Computed values

## MgCoTi₂O₆ (R3, #146)
LDA+U results
magnetic moment: 0.3 μB per atom

## rock-salt TaC (Fm-3m), -2.4% biaxial strain in the (001) plane
PBE results
remark: without LO-TO splitting
highest zone-center phonon: 620 cm⁻¹

## Hf3TiW8 (R3m), +1.6% uniaxial strain along [0001], other dimensions held
PBE results
mean distance to the nearest neighbour: 2.840 Å
shortest distance from W to its first shell of neighbours: 2.679 Å
longest distance from W to its first shell of neighbours: 2.721 Å

## MgZnO₂ (P3m1, #156), +2% biaxial strain in the (0001) plane
MACE-MPA-0 (machine-learned potential) results
energy relative to the unstrained cell: 6.001 meV/atom
mean in-plane stress, positive in tension: 3.708 GPa

## Mo4S7Se (Cm), -1.6% biaxial strain in the (100) plane
r²SCAN+D3(BJ) results
longest distance from Se to its first shell of neighbours: 2.511 Å
strain normal to the (100) plane: 0.653 %

## InGa₃Se₄ (P3m1, #156), +1% biaxial strain in the (0001) plane
PBE+D3(BJ) results
calculated band gap: 0.3 eV

## In₈As₅Sb₃ (Pm, #6), +3% biaxial strain in the (100) plane, other dimensions held
LDA results
remark: doubtful: so small a gap may close between the k-points
calculated band gap: 0.0 eV

## NaHF₂ (R3̄m, #166), -1.2% uniaxial strain along [0001]
MACE-MPA-0 (machine-learned potential) results
volume: 13 Å³ per atom
experiment: unstrained NaHF2 (R-3m): volume = 11.98 Å³/atom (diffraction)

## rock-salt RbF
GW (G0W0 from PBE) results
calculated smallest direct gap: 8.803 eV
experiment: band gap = 10.0 eV (approximate value)

## Re₂S₃Se (R3m, #160)
r²SCAN results
density of states within about 0.2 eV of the Fermi level: 0.789 states/eV per atom

## MoB₂ (P6₃/mmc, #194)
r²SCAN results
volume: 9 Å³ per atom
experiment: MoB2 (P6/mmm): volume = 8.27 Å³/atom (diffraction)

## Na₂O (Pn3̄m, #224), on the lattice of Ag2O
PET-OMAD-S (machine-learned potential) results
remark: without LO-TO splitting
highest zone-center phonon: 594 cm⁻¹

## KLiSe (P4/nmm, #129)
GW (G0W0 from PBE) results
calculated smallest direct gap: 4.272 eV

## HfTi2VSi4 (Pmm2)
PBEsol results
density of states within about 0.2 eV of the Fermi level: 0.555 states/eV per atom

## Co2Pd2Mn (R3m)
revTPSS results
calculated band gap: 0.0 eV

## In2Al4N5Sb (P3m1), +2% biaxial strain in the (0001) plane, other dimensions held
rev-vdW-DF2 results
remark: doubtful
energy relative to the unstrained cell: 10.70 meV/atom